First-principles data

NaAc4AsTe4 (R-3m)
functional: DFT-r2SCAN
energy of formation: -1.75 eV/atom

(103)-oriented ThPd₂Ge₂ surface (I4/mmm, No. 139)
functional: RPBE
adsorption energy of H by RPBE: 0.01 eV
adsorption energy of CO by RPBE: -0.80 eV
adsorption energy of H less that of CO by RPBE: 0.81 eV

CaPtO3 (Cmcm)
functional: DFT-r2SCAN
volume: 11.4 Å³/atom
lab value: volume = 11.40 Å³/atom (diffraction)

CdAl₂O(BO₃)₂ (R32, No. 155)
functional: r2SCAN+rVV10, averaged at 300 K
mean hole mass: 5.48 mₑ